Simulation summary

magnesium niobate (MgNb2O6) (Amm2, orthorhombic)
functional: r2SCAN+D3(BJ)
theoretical band gap: 3.9 eV
lab value: MgNb2O6 (Pbcn): optical gap = 4.2 eV (single crystal, 15 K, optical absorption edge)

Hf2TiGeC4 (P3m1)
functional: rSCAN
remark: doubtful: the cell isn't fully relaxed
volume: 14 Å³/atom

Pt4Pd3Si (I4/mmm, tetragonal)
functional: r2SCAN+SOC
density of states within about 0.2 eV of the Fermi level: 0.904 states/eV per atom

Mg2CuGaSe4 (I-42m), +2.4% uniaxial strain along [110], other dimensions held
functional: HSE06
theoretical band gap: 2.1 eV

TiPtAl2 (P4/mmm, tetragonal)
functional: r2SCAN
formation energy: -0.8 eV/atom

MgLa2Y (P4mm, tetragonal), (001) biaxial strain, ε = +1.6%
functional: r2SCAN
lattice constant a: 3.839 Å
lattice constant c: 8.987 Å
density: 4.901 g/cm³
mean distance to the nearest neighbour: 3.425 Å
shortest distance from Y to its first shell of neighbours: 3.288 Å
longest distance from Y to its first shell of neighbours: 3.839 Å

TiMnRu2 (P4/mmm, tetragonal)
functional: PBEsol
magnetic moment: 0.8 μB/atom

RbFeSe2 (C2/c, monoclinic)
functional: MACE-MPA-0 (machine-learned potential)
volume: 29 Å³/atom

LiZrPtGa (F-43m, cubic), (001) biaxial strain, ε = +1.5%
functional: PBEsol
lowest optical phonon at the zone centre (negative if imaginary): 151.2 cm⁻¹

ScZrRuFe (F-43m), -2.25% biaxial strain in the (001) plane, other dimensions held
functional: PET-OMat-S (machine-learned potential)
remark: without LO-TO splitting
highest zone-center phonon: 277 cm-1

Sn5Si (P-62m, hexagonal)
functional: r2SCAN
formation energy: 0.4 eV/atom

BaSrPI (R3m, rhombohedral)
functional: PBEsol
static dielectric constant: 13